Computed values

Compound	Symmetry	Case	experiment	Theory	Remark	Electron affinity (EA) [eV]
GeTiO₃	R-3, #148	free-standing 2D crystal, layer count 2	-	HSE06	doubtful: the cells may differ in a second way, such as a distortion that only some of them made, so their differences needn't come from the stated change	3.70
HfK₄CS₆ (010)	Imm2, #44	5.7-Å-thick slab	-	optB86b-vdW	-	2.20
BeNaAs (11-20)	P6₃/mmc, #194	9.6-Å-thick slab	-	PBE	-	2.94
HfSSe	P3m1	sheet, 2 layers	-	PBE	doubtful	5.10
rock-salt magnesium sulphide (110)	-	11.0-Å-thick slab	-	PBE+D3(BJ)	-	3.69
CdMgSTe (11-20)	R3m, #160	4.3-Å-thick slab	-	HSE06	-	3.11
ordered InSe₀.₅S₀.₅	Cm, #8	free-standing 2D crystal, layer count 2	-	r²SCAN+rVV10	-	4.46
bismuth(III) telluride	R-3m, #166	free-standing 2D crystal, 1-layer slab	Bi2Te3 (R-3m): electron affinity = 5.2 eV	LDA	-	4.51
wurtzite zinc(II) oxide (10-10)	P6₃mc, #186	11.4-Å-thick slab	electron affinity = 4.6 eV ((10-10) face)	PBE	-	4.89
ZnCdSeTe (11-20)	P3m1, #156	4.3-Å-thick slab	-	PBE+D3(BJ)	-	3.13
ordered AlTe₀.₅Se₀.₅	-	neutral Se antisite on the Te site in a sheet, simulation box of 36 atoms	-	LDA	doubtful	3.98
Al₂InAs₃ (010)	Imm2, #44	12.4-Å-thick slab	-	PBEsol+D3(BJ)	-	4.32
BiScSeTe2	-	sheet	-	revTPSS	-	4.67
SnWS₂Te₂ (110)	Imm2, #44	5.4-Å-thick slab	-	PBEsol	-	4.71
rock-salt silver(I) chloride (001)	-	10.9-Å-thick slab	AgCl (Fm-3m): electron affinity = 3 eV	HSE06@PBE	-	4.00
Sb₂SeTe₂	R3m, #160	free-standing 2D crystal, 1-layer slab	-	HSE06@PBE	doubtful	4.34
3R-MoS2	R3m	sheet, 3 layers	MoS2 (P63/mmc): electron affinity = 4 eV	r²SCAN+rVV10	doubtful	4.53
gamma-YDS (010)	-	16.2-Å-thick slab	-	rev-vdW-DF2	-	2.66
hafnium dioxide	-	(100)-cut slab, about 10 Å thick, with sulfur in place of the outermost oxygen	-	PBEsol	-	5.08
wurtzite cadmium telluride (10-10)	-	8.1-Å-thick slab	CdTe (zinc blende, F-43m): electron affinity = 4.28 eV (300 K)	PW91	-	3.95
Al₂InP₃ (010)	Imm2, #44	17.8-Å-thick slab	-	r2SCAN	-	4.47
β-gallia (100)	C2/m, #12	12.1-Å-thick slab	electron affinity = 4 eV (single crystal, (100) face, photoemission spectroscopy)	LDA	-	5.67
HgTe	-	(110) film, about 7 Å thick	-	PBEsol+D3(BJ)	-	4.29
Rb2NiTe2	Immm	(010) surface, 8.2 Å film	-	PBE	-	2.86